First-principles data

At the MACE-MPA-0 (machine-learned potential) level, Co$_{3}$NiSi$_{8}$ (space group No. 12) shows a volume of 13.0 Å³ per atom.

At the PET-OMat-S (machine-learned potential) level, Si$_{4}$Ti$_{3}$V (space group No. 47) shows a volume of 14.2 Å³ per atom.

According to GGA-PBEsol, AlCu$_{2}$O$_{4}$Sc (space group No. 12) (+0.5% uniaxial deformation along [010]) has an energy relative to the unstrained cell of 0.133 meV/atom and a uniaxial stress, positive in tension of 0.996 GPa.

According to GGA-PBE, ordered W$_{0.5}$Mo$_{0.5}$O$_{3}$ (space group No. 123) (P4/mmm configuration, 67% heteroatomic pairs) has an energy relative to the Fm-3m order of -0.381 meV/atom.

At the PET-OMat-S (machine-learned potential) level, Cu$_{5}$NiSn$_{2}$ (space group No. 38) (-3% biaxial strain parallel to (010)) shows an energy relative to the unstrained cell of 12.77 meV/atom and a mean in-plane stress, positive in tension of -4.580 GPa.

When Cu3PS4 (Pmn21) is measured, the volume is 17.52 Å³/atom (diffraction). According to PET-OMAD-S (machine-learned potential), copper thiophosphate (space group No. 6) has a volume of 17.0 Å³ per atom.

At the GGA-PBEsol level, ordered W$_{0.5}$Mo$_{0.5}$N (space group No. 156) shows a density of states within about 0.2 eV of the Fermi level of 0.337 states/eV per atom.

At the MACE-MPA-0 (machine-learned potential) level, CrN$_{2}$Ti (space group No. 123) (-1.2% biaxial strain parallel to (110)) shows a volume of 8.7 Å³ per atom.

According to HSE06@PBE, InN$_{3}$Y$_{2}$ (space group No. 164) (-2% uniaxial deformation along [0001]) has a calculated band gap of 1.80 eV.

At the HSE06@PBE level, ordered Sn$_{0.5}$Ge$_{0.5}$Bi$_{2}$Se$_{4}$ (space group No. 12) (remark: doubtful: the step to a band edge, which was taken from another method's bands, may not hold here) shows a calculated band gap of 0.53 eV.

According to PET-OMAD-S (machine-learned potential), rhombohedral B$_{13}$C$_{2}$ has a formation energy of -0.07 eV per atom.

According to revPBE, GaN$_{3}$ScY (space group No. 156) (-3% biaxial strain parallel to (0001), zero out-of-plane strain) has a calculated smallest direct gap of 1.707 eV.

Experimentally, Si0.5Ge0.5 (alloy, amorphous) has an optical gap of 1.45 eV (film, hydrogenated a-Si,Ge:H, about 50 at.% Ge, glow discharge, Tauc plot). According to r²SCAN, SiGe (space group Pmma) (at 6 GPa) has a calculated band gap of 0.45 eV.

At the vdW-DF2 level, ordered CdS$_{0.6}$Se$_{0.4}$ (space group No. 160) shows an electron effective mass of 0.05 electron masses.

According to r²SCAN+D3(BJ), SSeW (space group No. 160) has a mean distance to the nearest neighbour of 2.448 Å and a mean distance from the W site to its 6 nearest neighbours of 2.467 Å.

According to DFT-LDA, CsTlSnF6 (space group P3m1) (remark: doubtful: it relaxed to a cell whose proportions differ from the given one's by over 8%) has a formation energy of -2.62 eV per atom.

According to optB88-vdW, AgAsPb (space group No. 131) has a volume of 30.3 Å³ per atom.

At the MACE-MPA-0 (machine-learned potential) level, C$_{2}$NbV (space group No. 187) shows a shear modulus (Hill average) of 112.0 GPa, a Young's modulus (Hill average) of 300.5 GPa, an elastic constant C11 of 455.5 GPa, an elastic constant C12 of 209.2 GPa, an elastic constant C13 of 241.6 GPa and an elastic constant C33 of 577.0 GPa.

Experiment gives NiZn (P4/mmm) a volume of 12.19 Å³/atom (diffraction). At the GGA-PBEsol level, L10 NiZn shows a volume of 11.5 Å³ per atom.

At the GGA-PBEsol level, AlAuCu$_{2}$ (space group No. 225) shows a volume of 13.7 Å³ per atom.

According to GFN1-xTB (tight binding), Ge4C (space group Imma) (remark: without LO-TO splitting) has a highest zone-center phonon of 514 cm⁻¹.

At the DFT-LDA level, ordered MoSe$_{0.5}$Te$_{1.5}$ (space group No. 156) (+1.5% uniaxial deformation along [11$\bar{2}$0]) shows a volume of 22.7 Å³ per atom.

As measured, NaNbO3 (Pbcm) has a smallest direct gap of 4.45 eV (295 K, spectroscopic ellipsometry). At the HSE06@PBE level, T1-phase sodium niobate (space group No. 63) shows a calculated smallest direct gap of 3.642 eV.

Experiment gives Cu (Fm-3m) at ambient pressure a volume of 11.49 Å³/atom (180 K, diffraction). According to PET-OMAD-S (machine-learned potential), copper (space group No. 225) (at 12 GPa) has a volume of 10.6 Å³ per atom.

At the rSCAN level, NTiW (space group No. 8) shows a calculated band gap of 0.00 eV.

At the r²SCAN level, Cu$_{2}$S$_{3}$SeSnZn (space group No. 1) (+3.6% strain along [010], no Poisson relaxation) shows a calculated smallest direct gap of 0.286 eV.

At the GGA-PBEsol level, Pb2ZrTiO6 (space group I4/m) (+1.6% biaxial strain in the (001) plane) shows an energy relative to the unstrained cell of 5.452 meV/atom and a mean in-plane stress, positive in tension of 4.424 GPa.

At the r²SCAN level, SrCaSn2O6 (space group Imm2) shows a calculated smallest direct gap of 3.194 eV.

In experiments on MgO4Rh2 (Fd-3m), a = 8.527 Å (spinel). At the GGA-PBE level, spinel MgO$_{4}$Rh$_{2}$ (space group No. 227) shows a density of 6.096 g/cm³, a mean distance to the nearest neighbour of 2.036 Å, a lattice constant a of 8.622 Å and a mean distance from the Mg site to its 4 nearest neighbours of 2.022 Å.

At the PET-OMAD-S (machine-learned potential) level, MoPb$_{2}$ (space group No. 180) shows an elastic constant C44 of 41.60 GPa, a Poisson's ratio (Hill average) of 0.328, a longitudinal speed of sound in a polycrystal of 3.439 km/s, a transverse speed of sound in a polycrystal of 1.738 km/s and an elastic Debye temperature of 207.9 K.

At the GGA-PBE level, BaGd (space group No. 221) (+2% biaxial strain parallel to (001)) shows a mean Fermi velocity of 1.972 10⁵ m/s and a largest spin moment on one atom of 7.133 μB.

At the DFT-LDA level, InB2As3 (space group P-6m2) (at 2 GPa) shows a density of states within about 0.4 eV of the Fermi level of 0.295 states/eV per atom.